DFT results

With MACE-MPA-0 (machine-learned potential), we obtain for Ba2OHI (space group P-1, no. 2) (P-1-type order, 43% pairs of dissimilar atoms) a volume per atom of 30.9 A^3/atom.
With HSE06+D3, we obtain for C2HgN2Se2 (space group C2/m, no. 12) (at 1 gigapascals) a volume per atom of 21.1 A^3/atom.
With DFT-r2SCAN, we obtain for PdPt2Co (space group P4/mmm, no. 123) (parallel spin configuration) a volume per atom of 14.2 A^3/atom.
Calculations on wurtzite ZnSe (under uniaxial strain of +3% in the [11-20] direction) with DFT-HSE06 yield a volume per atom of 23.5 A^3/atom. Measurements on unstrained ZnSe (P63mc) find a volume of 22.39 Å³/atom (diffraction).
With PET-OMat-S (machine-learned potential), we obtain for Co2TiSi6 (space group P-3m1, no. 164) (-2% (11-20) biaxial strain) a volume per atom of 13.9 A^3/atom.
With rev-vdW-DF2, we obtain for MoVS2Se2 (space group R3m, no. 160) (-2.4% (0001) biaxial strain) a volume per atom of 18.2 A^3/atom.
With SevenNet-0 (machine-learned potential), we obtain for Ag2Sb2SeS5 (space group Cm, no. 8) (at 3 gigapascals) (remark: doubtful: it relaxed to a cell whose proportions differ from the given one's by over 8%) a volume per atom of 23.2 A^3/atom.
With optB88-vdW, we obtain for CsCaSbCl6 (space group P312) (+0.5% biaxial strain in the (0001) plane) a volume per atom of 35.0 A^3/atom.
With SCAN0, we obtain for NiAs-type MgTe (space group P6_3/mmc, no. 194) a volume per atom of 25.8 A^3/atom. Experimentally, MgTe (P63mc) has a volume of 33.00 Å³/atom (diffraction).
Calculations on PtRu3 (space group Imm2, no. 44) with SevenNet-0 (machine-learned potential) yield a volume per atom of 14.4 A^3/atom.
With PET-MAD-S 1.6 (machine-learned potential), we obtain for Nb2VNi (space group Ama2) (+0.8% uniaxial strain along [010]) a volume per atom of 15.1 A^3/atom.
Calculations on NiCoFe5 (space group Cm, no. 8) (-3% (100) biaxial strain) with PET-OMat-S (machine-learned potential) yield a volume per atom of 11.2 A^3/atom.
Calculations on AuSmGe (space group Cmc2_1, no. 36) with PET-OMat-S (machine-learned potential) yield a volume per atom of 22.2 A^3/atom.
With DFT-r2SCAN, we obtain for Sr2MnGe2OS6 (space group P-421m) (no spin) a volume per atom of 22.6 A^3/atom. When Sr2MnGe2OS6 (P-421m) is measured, the volume is 23.42 Å³/atom (293 K, diffraction).
Calculations on PdBaO3 (space group P6_3/mmc, no. 194) with SCAN yield a volume per atom of 14.7 A^3/atom.
With DFT-PBEsol, we obtain for tetragonal NbKO3 a volume per atom of 12.8 A^3/atom. Experiment gives it a volume of 12.98 Å³/atom (diffraction).
With DFT-PBEsol, we obtain for Pb3ZnS4 (space group Pmn21) a volume per atom of 24.3 A^3/atom.
With DFT-HSE06, we obtain for Pd3AuSn6 (space group R-3m) a volume per atom of 22.1 A^3/atom.
Calculations on In2AgNi2Co3 (space group R3m, no. 160) with DFT-PBEsol yield a volume per atom of 13.5 A^3/atom.
With PET-MAD-S 1.6 (machine-learned potential), we obtain for InKSe (space group Cmcm, no. 63) a volume per atom of 31.5 A^3/atom.
With DFT-r2SCAN, we obtain for Al4SrBaS8 (space group C222, no. 21) (-2% (100) biaxial strain) a volume per atom of 23.9 A^3/atom.
With mBEEF, we obtain for SbP (space group C2/m, no. 12) (at 0.5 gigapascals) a volume per atom of 27.3 A^3/atom.
With DFT-HSE06, we obtain for NaLaNiCuAs2 (space group P-6m2) (-1.6% biaxial strain in the (0001) plane) a volume per atom of 20.0 A^3/atom.
With DFT-PBEsol, we obtain for Al6CrMn (space group P4/mmm, no. 123) a volume per atom of 13.9 A^3/atom.